Q: What does GGA-PBEsol give for cubic KBaP (No. 216) ((110) plane strained biaxially by +2.4%, remaining dimensions unchanged)?
A: The ΔE vs. the undeformed cell is 6.657 meV atom⁻¹ and the average in-plane normal stress (+ tensile, − compressive) is 1.319 GPa.

Q: What does r²SCAN give for trigonal LaLiCdAs2 (No. 156)?
A: The harmonic average of the effective mass of holes over crystal directions is 0.260 m_e.

Q: What does GGA-PBEsol give for tetragonal GdCu2O4 (No. 88)?
A: The transverse wave speed cT in a polycrystalline solid is 2.698 km/s and the Debye temperature ΘD from the average sound velocity is 406.7 K.

Task: estimate the HSE result for cubic Ba2UMgS6 (No. 225).
Answer: computed smallest direct gap 1.812 eV and harmonic average of the effective mass of holes over crystal directions 0.617 m_e

In experiments on unstrained AgCrP2S6 (P2/c), the optical gap is 1.32 eV (300 K, absorption onset from transmission and reflection).
Q: What does HSE12s give for monoclinic silver chromium thiophosphate (AgCrP2S6) (No. 13) (uniaxial [001] strain of +2.4%) (remark: not the ground state)?
A: The computed band-gap energy is 2.22 eV.

Q: What does AM05 give for HfCu5Au4 (C2/m)?
A: The density of states within about 0.2 eV of the Fermi energy is 0.330 states/eV per atom.

Q: What does PET-OMat-S (machine-learned potential) give for VMo8 (I4/mmm) (+2.4% biaxial strain in the (001) plane, other dimensions held)?
A: The ΔE vs. the undeformed cell is 30.16 meV atom⁻¹ and the average in-plane normal stress (+ tensile, − compressive) is 12.29 GPa.

Q: What does PBEsol+D3(BJ) give for monoclinic MgAlInS2Te2 (No. 5)?
A: The cell volume per atom is 27.1 Å3/atom.

Task: estimate the r²SCAN result for Ca2CrO4 (I4/mmm) (+1.5% shear strain between [110] and [001]).
Answer: computed band-gap energy 0.00 eV

Q: What does r²SCAN give for rhombohedral AuCoO2 (No. 166) (remark: doubtful)?
A: The lattice constant c is 18.26 Å.

Q: What does GGA-PBEsol give for trigonal Sc2AuGa3 (No. 156)?
A: The lattice constant a is 4.312 Å, the lattice constant c is 6.652 Å, the density is 7.691 g/cc and the mean NN distance is 2.647 Å.

Task: estimate the HISS result for monoclinic Pt4Rh2NiAl7 (No. 12).
Answer: computed band-gap energy 0.00 eV

Q: What does PET-OMat-S (machine-learned potential) give for tetragonal Ba3LaAg4 (No. 123)?
A: The incompressibility is 26 GPa.

Task: estimate the PET-MAD-S 1.6 (machine-learned potential) result for tetragonal Zn2Cd2S2TeSe (No. 123).
Answer: lowest optical phonon frequency at Γ (imaginary shown as negative) -156.6 cm⁻¹

Task: estimate the GGA-PBEsol result for hexagonal La2PtAs2 (No. 194) (+3% (0001) biaxial strain).
Answer: cell volume per atom 25.3 Å3/atom

Q: What does MACE-MPA-0 (machine-learned potential) give for tetragonal Cr4Al3 (No. 139) (-1.6% (001) biaxial strain)?
A: The cell volume per atom is 12.8 Å3/atom.